DFT results

* ordered PbS0.5Se0.5 in R-3m: GGA-PBEsol mean atomic volume 27 Å³ per atom
* Cs2Pd2PtS4 (cesium palladium platinum sulfide) in Fmmm: MACE-MPA-0 (machine-learned potential) mean atomic volume 29 Å³ per atom
* YReRu2Si2 in Cmmm, -1% uniaxial strain along [100]: SevenNet-0 (machine-learned potential) mean atomic volume 16 Å³ per atom
* BiGaS3 (bismuth gallium sulfide) in R3c, 0.5 GPa: GGA-PBEsol mean atomic volume 22 Å³ per atom
* Eu3Pd13B2 (europium palladium boride) in P6/mmm: PBE+U mean atomic volume 18 Å³ per atom
* copper gallium oxide (CuGaO2) in Cmc2_1, 2.5 GPa: GGA-PBE mean atomic volume 12 Å³ per atom [observed: CuGaO2 (R-3m) at ambient pressure: volume 11.32 Å³/atom (diffraction)]
* PtCu3Sn4 in P2/m, -2% biaxial strain in the (010) plane: DFT-LDA mean atomic volume 18 Å³ per atom
* CsRbPt3S4 (cesium rubidium platinum sulfide) in Cmmm: r2SCAN meta-GGA mean atomic volume 27 Å³ per atom
* In2GeSiO7 in Cm, -2% uniaxial strain parallel to [100]: GGA-PBEsol mean atomic volume 12 Å³ per atom
* Ba2LaSbO6 in C2/m, at 12 GPa: GGA-PBEsol mean atomic volume 15 Å³ per atom
* Ba2HfZrO6 (barium hafnium zirconium oxide) in Fm-3m: GGA-PBEsol mean atomic volume 15 Å³ per atom
* ordered W0.5Mo0.5O3 in P2_1/m, +3% isotropic strain within the (001) plane: DFT-LDA mean atomic volume 14 Å³ per atom
* PtNiSi2 (platinum nickel silicide) in Pmc2_1, -0.75% isotropic strain within the (001) plane: GGA-PBE mean atomic volume 14 Å³ per atom
* ordered Zr0.5Ti0.5O2 in P-4m2, 20 GPa: GGA-PBEsol mean atomic volume 10 Å³ per atom
* RuNiGa2 in P4/mmm: revPBE mean atomic volume 14 Å³ per atom
* La5ScO9 in P3m1: PET-OMat-S (machine-learned potential) mean atomic volume 16 Å³ per atom